Calculated properties

Formula & Space group & System & Theory & Average volume per atom [Å3/atom] & experimental value \\
\hline
rhombohedral In$_2$Ga$_2$AsSb$_3$ & No. 166 & - & r2SCAN+D3(BJ)-ATM & 24.3 & - \\
tetragonal Ta$_3$B$_2$ & No. 127 & - & PET-OMat-S (machine-learned potential) & 12.7 & - \\
orthorhombic WSn$_2$ & No. 70 & - & r2SCAN+rVV10 & 20.7 & - \\
Sc2CuIn3 & P3m1 & - & AM05 & 20.7 & - \\
trigonal BaGe$_2$Te$_3$ & No. 164 & - & PBEsol & 30.7 & - \\
tetragonal Au$_6$InSb & No. 139 & - & SevenNet-0 (machine-learned potential) & 20.2 & - \\
tetragonal HfAu$_8$ & No. 139 & - & PBEsol & 17.3 & - \\
KAsTi2O6 & Amm2 & at 6 GPa & PET-OMAD-S (machine-learned potential) & 11.5 & - \\
monoclinic Hf$_2$Pd$_3$Au$_4$ & No. 12 & uniaxial strain ε = +1.6% along [010] & HSE06 & 17.0 & - \\
monoclinic K$_2$AuAgTe$_2$ & No. 12 & - & PET-OMat-S (machine-learned potential) & 39.7 & - \\
rhombohedral SrPbF$_6$ & No. 148 & - & r²SCAN & 13.5 & SrPbF6 (P42/mmc): volume = 15.20 Å³/atom (diffraction) \\
tetragonal WPdNi$_6$ & No. 123 & - & PBEsol & 11.5 & - \\
La3Au3Bi4 & I-43d & at 1 GPa & PBEsol & 26.7 & - \\
tetragonal BeCu$_2$GeSe$_4$ & No. 82 & - & HSE06 & 20.4 & - \\
tetragonal MgPt$_4$Zn$_3$ & No. 139 & - & MACE-MPA-0 (machine-learned potential) & 14.8 & - \\
cubic ScAgCuAl & No. 216 & - & PET-OMat-S (machine-learned potential) & 16.5 & - \\
CO2 & P6322 & - & PET-OMat-S (machine-learned potential) & 8.9 & CO2 (Pa-3): volume = 14.82 Å³/atom (150 K, diffraction) \\
MgTi3N & Pm-3m & - & WC & 14.4 & - \\
trigonal PtCu$_5$Al$_4$ & No. 156 & - & r²SCAN & 13.5 & - \\
rhombohedral HgSiCl$_6$ & No. 148 & - & PBEsol & 22.2 & - \\
orthorhombic Ag$_2$Ge$_4$O$_9$ & No. 29 & - & SevenNet-0 (machine-learned potential) & 12.9 & - \\
tetragonal Y$_4$AuZn & No. 123 & (001) in-plane biaxial strain of -1.2% & r²SCAN & 26.5 & - \\
cubic Xe & No. 229 & - & LDA & 50.4 & - \\
B2 TiRu & No. 221 & - & AM05 & 14.1 & volume = 14.42 Å³/atom (diffraction) \\